First-principles data

Cu2HfS3 (P21/m) by HSE → clamped-ion dielectric permittivity ε(∞) 7.37, optical refractive index 2.71, optical anisotropy Δn 0.238, reflectance R (hν < Eg) 0.213, electronic polarisability 18.5 Å³ per formula unit
SrY2O4 (Fd-3m) by r²SCAN → static relative permittivity 13.0 [experiment: SrY2O4 (Pnma): static permittivity 15.4 (polycrystal, microwave measurement at 11 GHz)]
monoclinic CuGaOS (No. 14) by r²SCAN (remark: has imaginary modes; without LO-TO splitting) → highest-frequency Γ mode without LO–TO splitting 796 1/cm
IrPS (P213), at 300 K by r²SCAN → κ_lat 52 W/(m K), lattice contribution to thermal conductivity in the isotopically pure limit 53 W/(m K), κ_lat (grain size 100 nm) 17 W/(m K), phononic thermal diffusivity 23 mm²/s, volumetric specific heat at constant volume 2.25 MJ/(m³ K), mode-heat-capacity-weighted average anharmonic linewidth as a percentage of frequency 0.18